Task: estimate the PBEsol result for Sn4ZnSe5 [#139] (pressurized to 3 GPa).
Answer: unit-cell parameter a 4.093 Å, cell length c 28.45 Å, crystallographic density Dx 6.515 g/cc, average nearest-neighbor distance 2.732 Å, shortest bond length from Se to its first coordination sphere 2.550 Å and maximum first-shell bond length around selenium 2.972 Å

Task: estimate the MACE-MPA-0+D3(BJ) (machine-learned potential) result for CaPb2Zr3O9 [P4mm].
Answer: lowest optical phonon frequency at Γ (imaginary shown as negative) -48.03 1/cm

Task: estimate the LDA result for Cd2Mn3O8 [#12] (-3% biaxial strain parallel to (010)).
Answer: largest single-site spin moment (m_max) 2.652 Bohr magnetons and average in-plane stress (tensile positive) -9.632 GPa

Q: What does PBEsol give for Pb2ZrSnO6 [#25]?
A: The formation energy per atom is -2.03 eV per atom.

Task: estimate the PET-OMAD-S (machine-learned potential) result for InAlO3 [#194] (+0.75% biaxial strain parallel to (0001)).
Answer: atomic volume 11.0 A^3/atom

Q: What does PET-MAD-S 1.6 (machine-learned potential) give for TaZr2Si3C6 [#156]?
A: The formation energy per atom is -0.16 eV per atom.

Task: estimate the PBEsol result for CoS2 [Pa-3] (at 3 GPa).
Answer: atomic volume 12.8 A^3/atom
Experiment gives CoS2 (Pa-3) at ambient pressure a volume of 14.16 Å³/atom (295 K, diffraction).

Task: estimate the PBE result for Ir3Ni3Cd8 [C2/m] (+1.6% biaxial strain in the (010) plane).
Answer: atomic volume 18.0 A^3/atom

Task: estimate the PBE0 result for InP (-1% [110] uniaxial strain).
Answer: theoretical direct band gap 1.977 eV
In experiments on unstrained InP (zinc-blende, F-43m), the band gap is 1.29 eV.

Task: estimate the HSE06@PBE result for chalcopyrite AgGaS2.
Answer: theoretical direct band gap 2.211 eV
In the lab, it shows a band gap of 2.7 eV (chalcopyrite, 298 K).

Q: What does PBEsol give for La2CuVS6 [#225]?
A: The theoretical energy gap is 0.00 eV.

Task: estimate the PBE0@PBE result for Pb2TeSeO6 [#6] ([010] axis strained by -3%, remaining dimensions unchanged).
Answer: theoretical direct band gap 4.391 eV

Q: What does r²SCAN give for In3PSb2 [#139] (+1.6% [100] uniaxial strain)?
A: The atomic volume is 26.0 A^3/atom.

Q: What does r²SCAN give for a 2D form of MnBr2 (remark: not the ground state)?
A: The IP is 6.54 eV.

Q: What does PET-OMAD-S (machine-learned potential) give for PbSnSeTe [#160] (pressurized to 1 GPa)?
A: The lowest optical phonon frequency at Γ (imaginary shown as negative) is 49.92 1/cm.

Task: estimate the rev-vdW-DF2 result for ordered Sc0.5Ga0.5N [#166].
Answer: theoretical direct band gap 2.684 eV